Simulation summary

We ran r2SCAN+SOC on electrons in Sr3CaO4 (Pm-3m) and found that its 300 K Seebeck coefficient when doped to 1e+18 carriers per cubic centimeter is -525 μV/K, its 300 K Seebeck coefficient when doped to 1e+19 carriers per cubic centimeter is -328 μV/K, its 300 K Seebeck coefficient when doped to 1e+20 carriers per cubic centimeter is -147 μV/K and its 300 K Seebeck coefficient when doped to 1e+21 carriers per cubic centimeter is -37 μV/K.
We ran r2SCAN+rVV10 on ZnSrBaS3 (Pnma, no. 62) (at 300 kelvin) and found that its lattice contribution to the thermal conductivity along a within one grain of size 100 nm is 1.7 W/m·K, its lattice contribution to the thermal conductivity along b within one grain of size 100 nm is 2.5 W/m·K and its lattice contribution to the thermal conductivity along c within one grain of size 100 nm is 1.4 W/m·K.
When IrBiY2O8 (Cmmm, no. 65) (at 300 kelvin) is calculated with r²SCAN, the 50% thermal conductivity accumulation frequency at 100 nm grain size is 86 cm-1 and the 90% thermal conductivity accumulation frequency at 100 nm grain size is 207 cm-1.
We ran HSE06+SOC on holes in Sc4Sr3O9 (R3, no. 146) (remark: The holes are so heavy that they may hop rather than move in bands, which the calculation assumes) and found that its 600 K Seebeck coefficient when doped to 1e+18 carriers per cubic centimeter is 840 μV/K, its 600 K Seebeck coefficient when doped to 1e+19 carriers per cubic centimeter is 642 μV/K, its 600 K Seebeck coefficient when doped to 1e+20 carriers per cubic centimeter is 444 μV/K and its 600 K Seebeck coefficient when doped to 1e+21 carriers per cubic centimeter is 248 μV/K.
When TiCrSbO6 (P4_2nm, no. 102) (at 300 kelvin) is calculated with r2SCAN+U, the phonon frequency at which cumulative κ_lat reaches 50% of the total is 89 cm-1 and the phonon frequency at which cumulative κ_lat reaches 90% of the total is 241 cm-1.
We ran r2SCAN+rVV10 on IrPt2O6 (C2/m, no. 12) (at 600 kelvin) and found that its phonon frequency at which cumulative κ_lat reaches 50% of the total is 121 cm-1 and its phonon frequency at which cumulative κ_lat reaches 90% of the total is 210 cm-1.
We ran r2SCAN+rVV10 on W3Se2S4 (P3m1, no. 156) and found that its d_NN(W–S) is 2.42 angstrom and its d_NN(W–Se) is 2.51 angstrom.
We ran r2SCAN+rVV10 on SnCdAg2S4 (I-42m, no. 121) (at 300 kelvin) and found that its phonon frequency at which cumulative κ_lat reaches 50% of the total is 40 cm-1 and its phonon frequency at which cumulative κ_lat reaches 90% of the total is 122 cm-1.
When electrons in YbI2 (P-3m1, no. 164) is calculated with r2SCAN+SOC (remark: The undoped crystal's own electrons and holes change the coefficient by 10 μV/K or more up to 10¹⁸ per cm³ at 300 K, up to 10²⁰ at 600 K and up to 10²⁰ at 900 K, and the second set's often at heavier doping and lower temperature too. Those values hang on the gap, and on giving electrons and holes the same relaxation time. r2SCAN usually makes a gap too narrow. HSE06 gives these bands a gap of 2.43 eV), the 900 K Seebeck coefficient when doped to 1e+18 carriers per cubic centimeter is -243 μV/K, the 900 K Seebeck coefficient when doped to 1e+19 carriers per cubic centimeter is -242 μV/K, the 900 K Seebeck coefficient when doped to 1e+20 carriers per cubic centimeter is -229 μV/K and the 900 K Seebeck coefficient when doped to 1e+21 carriers per cubic centimeter is -136 μV/K.
When HfMnO3 (R-3, no. 148) (at 300 kelvin) is calculated with r2SCAN+U, the lattice contribution to the thermal conductivity along a within one grain of size 100 nm is 4.0 W/m·K, the lattice contribution to the thermal conductivity along b within one grain of size 100 nm is 4.0 W/m·K and the lattice contribution to the thermal conductivity along c within one grain of size 100 nm is 3.2 W/m·K.
When SnAg2SrSeS3 (P1, no. 1) is calculated with r2SCAN+rVV10 and r2SCAN (remark: signs depend on the cell's orientation), the piezoelectric coefficient e21 is -0.12 C/m2, the piezoelectric coefficient e22 is -0.08 C/m2, the piezoelectric coefficient e23 is -0.03 C/m2, the piezoelectric coefficient e24 is 0.06 C/m2, the piezoelectric coefficient e25 is 0.02 C/m2 and the piezoelectric coefficient e26 is 0.08 C/m2.
We ran PBEsol on HSE06 bands+SOC on holes in wurtzite ZnTe (P63mc) and found that its drift mobility at 300 K is 170 cm² V⁻¹ s⁻¹, its weighted mobility μ_w at 300 K is 49 cm² V⁻¹ s⁻¹, its diffusion coefficient D at 300 K is 4.4 cm²/s, its carrier momentum relaxation time τ_m at T = 300 K is 49 fs, its percentage of resistivity due to acoustic-phonon scattering, rounded to the nearest 5 percent is 5 and its conductivity effective mass at 300 K is 0.50 m₀.
When Ag2CaSrAs2 (P-3m1, no. 164) is calculated with r²SCAN, the one-dimensional rms displacement of Sr atoms at 298 K is 0.104 angstrom, the one-dimensional rms displacement of Ca atoms at 298 K is 0.113 angstrom, the one-dimensional rms displacement of Ag atoms at 298 K is 0.121 angstrom and the one-dimensional rms displacement of As atoms at 298 K is 0.107 angstrom.
When Nb3Se2 (I4/mmm) is calculated with r²SCAN, the ρ_a(300 K) is 19 μΩ cm and the electrical resistivity along the c axis at 300 K is 400 μΩ cm.
We ran r²SCAN on Sn2Ca5P6 (Pbam, no. 55) (at 600 kelvin) and found that its lattice thermal conductivity (κ_l) along [100] is 1.0 W/m·K, its κ_L,b is 0.88 W/m·K and its lattice thermal conductivity κ_l in the c direction is 1.7 W/m·K.
We ran r²SCAN on Mo3W (P2/m, no. 10) and found that its phonon contribution to the Helmholtz free energy (T = 50 K) is 35 meV per atom, its phonon contribution to the Helmholtz free energy (T = 100 K) is 33 meV per atom, its phonon contribution to the Helmholtz free energy (T = 200 K) is 18 meV per atom, its phonon contribution to the Helmholtz free energy (T = 298 K) is -8 meV per atom, its phonon contribution to the Helmholtz free energy (T = 600 K) is -128 meV per atom and its phonon contribution to the Helmholtz free energy (T = 1000 K) is -347 meV per atom.
We ran r²SCAN on Sr6ScGa(BO3)6 (R-3) and found that its distance to the convex hull is 0.0 meV per atom, its cohesive energy (E_coh) is 6.35 eV atom⁻¹ and its density is 4.33 g/cm^3.
We ran r²SCAN on wurtzite-stannite CdCu2GeS4 (Pmn2_1, no. 31) and found that its phonon contribution to the Helmholtz free energy (T = 50 K) is 37 meV per atom, its phonon contribution to the Helmholtz free energy (T = 100 K) is 33 meV per atom, its phonon contribution to the Helmholtz free energy (T = 200 K) is 14 meV per atom, its phonon contribution to the Helmholtz free energy (T = 298 K) is -14 meV per atom, its phonon contribution to the Helmholtz free energy (T = 600 K) is -142 meV per atom and its phonon contribution to the Helmholtz free energy (T = 1000 K) is -371 meV per atom.
We ran r²SCAN on Pd5CaAs2 (Immm, no. 71) and found that its Drude plasma frequency is 3.4 eV, its Fermi velocity v_F (rms) is 0.31 ×10⁶ m/s, its total DOS at the Fermi level (both spins) is 0.76 per eV per atom, its total e–ph coupling constant is 0.90, its transport EPC parameter is 0.83 and its phonon energy at which the cumulative transport electron-phonon coupling reaches half its total is 10 meV.
We ran r2SCAN+U on FeVP4O14 (P1, no. 1) (remark: without LO-TO splitting) and found that its highest optical phonon frequency at Γ is 1249 cm-1.
We ran r²SCAN on ScMn6Ge6 (P6/mmm) and found that its average phonon frequency of the Sc atoms is 199 cm-1, its average phonon frequency of the Mn atoms is 234 cm-1 and its average phonon frequency of the Ge atoms is 169 cm-1.
We ran r2SCAN and r2SCAN+rVV10 on Zn4Te3Se (P-43m, no. 215) (remark: signs depend on the cell's orientation) and found that its Pockels tensor component r41 is 3.19 pm/V.
When half-Heusler SnPtTi is calculated with r²SCAN, the maximum Pockels coefficient r_max is 1.57 pm/V, the max. electro-optic FOM (n³r) is 122 pm/V, the maximum n³r/ε with ε along the applied field is 5.12 pm/V and the index of refraction is 4.268.
When ilmenite-type CdGeO3 is calculated with r²SCAN, the volume is 11.3 Å^3/atom. When CdGeO3 (C2/c) is measured, the volume is 12.98 Å³/atom (diffraction).